PBEsol run on MnZnSe2 (P3m1), -2.4% biaxial strain in the (11-20) plane finished: strain normal to the (11-20) plane = 2.874 %
PBEsol run on NaYO2 (R-3m) finished: formation energy = -2.87 eV per atom
HSEsol run on rutile titanium(IV) oxide, -2% (001) biaxial strain finished: theoretical band gap = 3.32 eV [observed: unstrained TiO2 (rutile, P42/mnm): band gap = 3.1 eV]
PBEsol run on tetragonal tantalum monoarsenide (TaAs) (I4_1md) finished: shear modulus (Hill average) = 100.6 GPa, Young's modulus (Hill average) = 256.7 GPa, elastic constant C11 = 310.0 GPa, elastic constant C12 = 167.4 GPa, elastic constant C13 = 132.3 GPa, elastic constant C33 = 255.5 GPa
PET-MAD-S 1.6 (machine-learned potential) run on orthorhombic Ag2Mg (Immm) finished: lowest optical phonon at the zone centre (negative if imaginary) = 107.3 cm⁻¹
PBE run on SSeW, 2D sheet (remark: doubtful) finished: ionization potential = 5.76 eV
PBE run on orthorhombic Al4Co6HfTa (Pmm2) finished: net magnetic moment = 0.24 μB per atom
SevenNet-0 (machine-learned potential) run on hexagonal MnNiP (P-62m), -3.6% (0001) biaxial strain finished: energy relative to the unstrained cell = 27.48 meV/atom, mean in-plane stress, positive in tension = -11.56 GPa
PBE+D3(BJ) run on Mg2Cd2HgSe5 (R3m) finished: hole mass (harmonic mean over directions) = 0.182 m_e
PBE run on cubic ordered Zn0.5Cd0.5Rh2O4 (F-43m), same cell size and shape as MgZnRh4O8 finished: mean distance to the nearest neighbour = 2.029 Å, mean distance from the Cd site to its 4 nearest neighbours = 2.124 Å
PBE run on ordered Hf0.5Ti0.5SeTe, 2D sheet (remark: doubtful) finished: density of states within about 0.2 eV of the Fermi level = 0.261 states/eV per atom
SevenNet-l3i5 (machine-learned potential) run on hexagonal B2LiZn (P-6m2) finished: formation energy = 0.07 eV per atom
optB88-vdW run on orthorhombic Fe2Ni2PdPt3 (Pmmm) (remark: doubtful: it includes the strain energy of another functional's geometry) finished: formation energy = -0.14 eV per atom
HSE06@PBE run on rhombohedral ordered Sr0.5Ca0.5F2 (R-3m) finished: theoretical band gap = 9.15 eV
PBE+D3(BJ) run on trigonal Mo3ReS5Se3 (P3m1), +3% uniaxial strain parallel to [1-100] finished: mean transverse strain = -0.576 %
PBEsol run on orthorhombic ordered Ge0.25Si0.75O2 (Pmmm), -1% uniaxial strain parallel to [001] finished: mean electron effective mass = 0.43 electron masses
GFN1-xTB (tight binding) run on trigonal CGe3 (P3m1), -0.8% (0001) biaxial strain finished: volume = 18.3 Å³ per atom
PBE run on rhombohedral F3O4PSn3 (R3) finished: lattice constant a = 12.19 Å, lattice constant c = 4.709 Å, density = 4.180 g/cm³, mean distance to the nearest neighbour = 1.860 Å [observed: a = 11.87, c = 4.69 Å (diffraction)]
PET-OMAD-S (machine-learned potential) run on ZrTa3Nb4N8 (P3m1) finished: lowest optical phonon at the zone centre (negative if imaginary) = 56.36 cm⁻¹
PBEsol run on orthorhombic lanthanum dititanate (Cmc2_1) finished: theoretical band gap = 2.76 eV [observed: La2Ti2O7 (monoclinic perovskite, P21): band gap = 3.8 eV]
MACE-MPA-0 (machine-learned potential) run on monoclinic AuBi2PtSn6 (C2) finished: lowest optical phonon at the zone centre (negative if imaginary) = 31.26 cm⁻¹
PBEsol run on Cl6NiRu, 2D sheet finished: lattice constant a = 5.880 Å, mean distance to the nearest neighbour = 2.277 Å, height between the outermost atoms = 2.530 Å
PBE+U run on orthorhombic NiO6PtV2 (Pbam) finished: volume = 11.0 Å³ per atom
PBEsol run on Co3Fe (Pm-3m) finished: elastic constant C12 = 192.8 GPa, elastic constant C44 = 148.6 GPa, largest spin moment on one atom = 2.519 μB, Poisson's ratio (Hill average) = 0.312, longitudinal speed of sound in a polycrystal = 6.260 km/s, transverse speed of sound in a polycrystal = 3.269 km/s